Computed values

With PBEsol, we obtain for HgZn4Se4Te in Imm2, #44 (remark: without LO-TO splitting) a highest zone-center phonon frequency of 225 cm⁻¹.

Calculations on BaZrO3 in Imma (on the lattice of SrZrO3) with r2SCAN yield a theoretical band gap of 3.94 eV. When unstrained BaZrO3 (Pm-3m) is measured, the band gap is 5.1 eV (powder, UV-vis diffuse reflectance).

With PBEsol, we obtain for BaTeWO6 in P3, #143 (remark: doubtful) a mean electron effective mass of 2.75 electron masses.

Calculations on BeHgZnSe3 in Imm2, #44 with PBEsol yield a hole mass (harmonic mean over directions) of 0.181 m_e, a shear modulus (Hill average) of 26.54 GPa, a Young's modulus (Hill average) of 69.96 GPa, a Poisson's ratio (Hill average) of 0.318 and a longitudinal speed of sound in a polycrystal of 3.955 km/s.

With PET-OMAD-S (machine-learned potential), we obtain for cadmium diarsenide in I4122, #98 (pressure: 1.5 GPa) an elastic constant C44 of 31.04 GPa and a Poisson's ratio (Hill average) of 0.329.

Calculations on Ca2AgInSe4 in I-42m with PET-OMAD-S (machine-learned potential) yield an elastic constant C44 of 2.14 GPa, a Poisson's ratio (Hill average) of 0.448, a longitudinal speed of sound in a polycrystal of 3.319 km/s, a transverse speed of sound in a polycrystal of 1.017 km/s and an elastic Debye temperature of 110.1 K.

Calculations on Sb2GeO5 in Cmc21, #36 with PBEsol yield a lowest optical phonon at the zone centre (negative if imaginary) of 55.58 cm⁻¹, a mean electronic relative permittivity of 5.247 and a long-wavelength refractive index (mean over directions) of 2.291.

With PBEsol, we obtain for Cs2AuSb in Cmcm, #63 (remark: doubtful) a static dielectric constant of 13.0.